| Crystal | Space group | System | Theory | Result | experiment |
|---|---|---|---|---|---|
| orthorhombic tantalum trialuminide | Cmmm | Nb incorporated on the Ta sublattice, 1 in 9 | DFT (r2SCAN) | lattice constant a 5.452 Å; lattice constant b 8.331 Å; lattice constant c 2.847 Å; mean distance from the doped site to its 12 nearest neighbours 2.844 Å; change in volume per atom 0.054 % | - |
| orthorhombic ordered In0.25Al0.75As0.25P0.25Sb0.5 | Pmm2 | S incorporated on the As sublattice, 1 in 4 | DFT (r2SCAN) | lattice constant a 4.256 Å; lattice constant b 8.423 Å; lattice constant c 5.929 Å; mean distance from the doped site to its 4 nearest neighbours 2.525 Å; change in volume per atom -0.327 % | - |
| rock-salt lead selenide | - | Bi incorporated on the Pb sublattice, 1 in 16 | DFT-PBE | lattice constant a 6.203 Å; mean distance from the doped site to its 6 nearest neighbours 3.033 Å; change in volume per atom -0.259 % | - |
| Mg3Sb2P4 | P-43m | - | DFT (r2SCAN) | lattice constant a 6.127 Å | - |
| indium nitride | - | - | DFT-PBEsol | lattice constant a 3.531 Å; lattice constant c 5.703 Å; density 6.947 g/cm³; mean distance to the nearest neighbour 2.152 Å; shortest distance between two atoms 2.152 Å | a = 3.545, c = 5.703 Å (wurtzite, 298 K), density 6.88 g/cm³ |
| MoSTe | P3m1 | V substituting for Mo (site 4 of 4), 8.33% V | rev-vdW-DF2 | lattice constant a 3.352 Å; mean distance from the doped site to its 6 nearest neighbours 2.524 Å; change in volume per atom -0.150 % | - |
| cubic Li3Te3Tl | Pm-3m | - | DFT-PBEsol | lattice constant a 5.929 Å; density 4.845 g/cm³; mean distance to the nearest neighbour 2.964 Å; mean distance from Te to its 6 nearest neighbours 2.964 Å | - |
| GeSc2Te4 | - | Ga substituting for Ge in a sheet, 1 in 4 | DFT-PBEsol | lattice constant a 4.092 Å; height between the outermost atoms 10.37 Å; mean distance from the doped site to its 6 nearest neighbours 2.950 Å; change in area per atom -0.839 % | - |
| tetragonal CdPd5Se | P4/mmm | Pt incorporated on the Pd sublattice (11-fold site), 5% Pt | DFT (r2SCAN) | lattice constant a 4.032 Å; lattice constant c 7.096 Å; mean distance from the doped site to its 11 nearest neighbours 2.809 Å; change in volume per atom 0.048 % | - |
| P2-sodium cobalt oxide | - | - | DFT-PBE | lattice constant a 2.924 Å; lattice constant c 10.48 Å | - |
| Cu3Au-type Cu3Pd | - | - | DFT-PBE | lattice constant a 3.715 Å; density 9.619 g/cm³; mean distance to the nearest neighbour 2.627 Å; shortest distance between two atoms 2.627 Å | a = 3.662 Å (α', ordered Cu3Au type) |
| hexagonal AlZr | P-6m2 | - | DFT (r2SCAN) | lattice constant a 3.062 Å; lattice constant c 4.905 Å | - |
| R8 Ge | R-3 | - | DFT-PBE | lattice constant a 10.02 Å; lattice constant c 5.968 Å; density 5.579 g/cm³; mean distance to the nearest neighbour 2.511 Å; shortest distance between two atoms other than H 2.506 Å | Ge (diamond, Fd-3m): density 5.32 g/cm³ (298 K) |
| orthorhombic PtSiTi | Pnma | - | DFT-PBE | lattice constant a 6.371 Å; lattice constant b 3.816 Å; lattice constant c 7.395 Å; density 10.01 g/cm³; mean distance to the nearest neighbour 2.484 Å; shortest distance between two atoms 2.402 Å | a = 6.335, b = 3.801, c = 7.336 Å (powder XRD, on the paper's own axes) |
| MgCd2ZnSe4 | P1 | Al substituting for Cd (site 2 of 2), 1 in 8 | DFT-PBEsol | lattice constant a 4.203 Å; lattice constant b 7.283 Å; lattice constant c 7.243 Å; mean distance from the doped site to its 4 nearest neighbours 2.423 Å; change in volume per atom -0.351 % | - |
| Sc2TaNbO8 | P2 | - | DFT-PBE | lattice constant a 4.837 Å; lattice constant b 5.750 Å; lattice constant c 5.137 Å | - |
| rhombohedral S8Sn3Zr | R-3m | I incorporated on the S sublattice (next to 3 Sn), 1 in 32 | DFT-PBE | lattice constant a 7.540 Å; lattice constant c 18.26 Å; mean distance from the doped site to its 3 nearest neighbours 3.052 Å; change in volume per atom 1.937 % | - |
| Ru4GeSi3 | R3 | Sb substituting for Si, 1 in 12 | DFT-PBEsol | lattice constant a 6.723 Å; lattice constant c 8.299 Å; mean distance from the doped site to its 13 nearest neighbours 2.808 Å; change in volume per atom 2.218 % | - |
| orthorhombic AgAuLi2O2 | Fmmm | - | DFT-PBEsol | lattice constant a 3.840 Å; lattice constant b 12.56 Å; lattice constant c 13.03 Å; density 7.408 g/cm³; mean distance to the nearest neighbour 1.986 Å; mean distance from Ag to its 2 nearest neighbours 2.098 Å | - |
| wurtzite gallium arsenide | P63mc | Al incorporated on the Ga sublattice, 1 in 24 | DFT-PBEsol | lattice constant a 3.988 Å; lattice constant c 6.575 Å; mean distance from the doped site to its 4 nearest neighbours 2.453 Å; change in volume per atom 0.079 % | - |
| rhombohedral Au3Be4Cd | R3 | Zn incorporated on the Be sublattice (13-fold site), 25% Zn | DFT (r2SCAN) | lattice constant a 6.702 Å; lattice constant c 8.831 Å; mean distance from the doped site to its 13 nearest neighbours 2.880 Å; change in volume per atom 7.552 % | - |
| trigonal Cu2InO4Sc | P-3m1 | Sn incorporated on the Sc sublattice, 1 in 4 | DFT (LDA) | lattice constant a 3.250 Å; lattice constant c 11.37 Å; mean distance from the doped site to its 6 nearest neighbours 2.153 Å; change in volume per atom 2.000 % | - |
| monoclinic PtSi2Ti | Pm | - | DFT-PBEsol | lattice constant a 5.592 Å; lattice constant b 3.375 Å; lattice constant c 12.86 Å | - |
| trigonal AgAl3Cu | P3m1 | - | DFT-PBE | lattice constant a 4.256 Å; lattice constant c 5.272 Å; density 5.066 g/cm³; mean distance to the nearest neighbour 2.528 Å; shortest distance between two atoms 2.484 Å | - |
| hexagonal CuPb3Zr5 | P63/mcm | Ni incorporated on the Cu sublattice, 1 in 4 | DFT-PBE | lattice constant a 8.782 Å; lattice constant c 5.956 Å; mean distance from the doped site to its 8 nearest neighbours 2.727 Å; change in volume per atom -0.042 % | - |
| CuSn3O4 | Pmm2 | - | PBE+D3(BJ) | lattice constant a 3.942 Å; lattice constant b 7.423 Å; lattice constant c 4.687 Å | - |
| tetragonal ordered Ge0.5Si0.5O2 | P-421m | - | DFT-PBE | lattice constant a 4.358 Å; lattice constant c 5.607 Å; density 5.136 g/cm³; mean distance to the nearest neighbour 1.803 Å; shortest distance between two atoms 1.786 Å | - |
| monoclinic AlGaO3 | Cm | Pb incorporated on the Al sublattice (4-fold site), 25% Pb | DFT-PBEsol | lattice constant a 12.33 Å; lattice constant b 3.072 Å; lattice constant c 5.877 Å; mean distance from the doped site to its 4 nearest neighbours 2.136 Å; change in volume per atom 8.049 % | - |
| tetragonal BeLiP | P4/nmm | - | DFT-PBE | lattice constant a 3.615 Å; lattice constant c 6.017 Å | a = 3.617, c = 6.032 Å (anti-PbFCl type) |
| orthorhombic Ir3O8Rh | Cmmm | Cl incorporated on the O sublattice (site 2 of 3), 1 in 16 | DFT-PBEsol | lattice constant a 6.329 Å; lattice constant b 6.539 Å; lattice constant c 6.335 Å; mean distance from the doped site to its 3 nearest neighbours 2.200 Å; change in volume per atom 3.751 % | - |
| rhombohedral Sb2SnTe4 | R-3m | P incorporated on the Te sublattice (3-fold site), 6.25% P | rev-vdW-DF2 | lattice constant a 4.314 Å; lattice constant c 41.36 Å; mean distance from the doped site to its 3 nearest neighbours 2.683 Å; change in volume per atom -2.725 % | - |
| trigonal ordered GaSe0.625S0.375 | P3m1 | Te incorporated on the S sublattice (site 3 of 3), 1 in 9 | r²SCAN+D3(BJ) | lattice constant a 3.709 Å; lattice constant c 32.03 Å; mean distance from the doped site to its 3 nearest neighbours 2.628 Å; change in volume per atom 1.788 % | - |